Simulation summary

PBEsol predicts that ordered CdS<sub>0.5</sub>Se<sub>0.25</sub>Te<sub>0.25</sub> (Amm2) has a Debye temperature (elastic) of 188.5 K.
MACE-MPA-0 (machine-learned potential) predicts that wolframite InTaO<sub>4</sub> (+2.25% shear strain between [100] and [010]) has a strain energy per atom of 1.019 meV/atom and a shearing stress (τ) of 1.168 GPa.
r2SCAN gives S2 Se2 V1 W1 (P3m1) a net spin moment of 0.2 μB per atom.
PBEsol gives Ag1 Ge1 In1 S4 (I-4) a cell volume per atom of 24 Å³ per atom.
PBEsol predicts that Mg3Zn3SiO8 (C2/m) (remark: doubtful) has a m<sub>h</sub>* (harmonic average over directions) of 0.842 m_0.
HSE06 predicts that TaAs (tantalum arsenide) (R3m) has a near-Fermi-level density of states (DOS, window half-width ≈ 0.2 eV) of 0.343 states/eV per atom and an average band velocity magnitude at E<sub>F</sub> of 3.907 10⁵ m/s.
optB88-vdW predicts that AgSnF<sub>6</sub> (silver tin fluoride) (P-1) has a computed E<sub>g</sub> of 0.0 eV.
HSE06 predicts that YGaAl<sub>3</sub>N<sub>5</sub> (yttrium gallium aluminum nitride) (Imm2) (+1.5% biaxial strain in the (100) plane, other dimensions held) has a computed E<sub>g</sub> of 3.1 eV.
MS0 predicts that ordered In<sub>0.5</sub>Al<sub>0.5</sub>P (P-4m2) (at 2 GPa) has a cell volume per atom of 23 Å³ per atom.
HSE06 predicts that Cs2ThBr5I (I4mm) (+1.6% uniaxial strain along [100], other dimensions held) (remark: without LO-TO splitting) has a highest-frequency Γ mode without LO–TO splitting of 186 cm-1.
PBEsol predicts that Ta<sub>2</sub>NbC<sub>2</sub> (tantalum niobium carbide) (C2/c) has a Debye temperature (elastic) of 489.1 K.
r2SCAN+D4 gives Br2 Cl4 K2 S1 (I4/m) (remark: doubtful: it includes the strain energy of another functional's geometry) a formation energy per atom of -1.2 eV/atom.
In the lab, BaN2 (C2/c) shows a volume of 18.37 Å³/atom (295 K, diffraction). PET-MAD-S 1.6 (machine-learned potential) gives BaN2 (C2/c) a cell volume per atom of 18 Å³ per atom.
PBEsol+DMFT predicts that β-NiAl has a highest long-lived on-site d-electron moment in the paramagnetic (PM) phase of 0.050 Bohr magnetons, a maximum instantaneous local moment of a d shell of 0.930 Bohr magnetons and a quasiparticle mass enhancement factor m*/m<sub>b</sub> of 1.158.
r2SCAN predicts that the Ba-Y compound Ba<sub>3</sub>Y (P-6m2) (remark: without LO-TO splitting) has a highest-frequency Γ mode without LO–TO splitting of 102 cm-1.
PBEsol gives ordered In<sub>0.5</sub>Ga<sub>0.5</sub>Te (P4/mmm) (at 6 GPa) a cell volume per atom of 25 Å³ per atom.
PET-OMat-S (machine-learned potential) gives NaPbSb (P4/nmm) a formation energy per atom of -0.2 eV/atom.
r2SCAN predicts that BaBr<sub>3</sub> (barium bromide) (P-1) has a frequency of the lowest Γ-point optical mode (negative values denote imaginary frequencies) of 40.17 cm-1, a one-third of the trace of the high-frequency dielectric tensor of 3.561 and a mean long-wavelength refractive index of 1.887.
rev-vdW-DF2 gives S2 Te1 (R-3m) (+3.6% uniaxial strain along [11-20]) a strain energy per atom of 7.204 meV/atom and a uniaxial stress σ (positive in tension) of 2.503 GPa.
HSE06 gives GaAlAsN (P3m1) a computed E<sub>g</sub> of 0.0 eV.
MACE-MPA-0 (machine-learned potential) predicts that Cd1 Pb3 Se3 Te1 (R3m) (remark: without LO-TO splitting) has a highest-frequency Γ mode without LO–TO splitting of 165 cm-1.
r2SCAN gives Ba2 Pb1 Se3 Sr1 Te1 (Pm) a cell volume per atom of 35 Å³ per atom.
RS-DDH predicts that K2CdSnS4 (C2) (+1.6% uniaxial strain along [010], other dimensions held) has a computed direct band gap of 3.578 eV.
r2SCAN+rVV10 gives PtInSi (platinum indium silicide) (F-43m) a cell volume per atom of 19 Å³ per atom.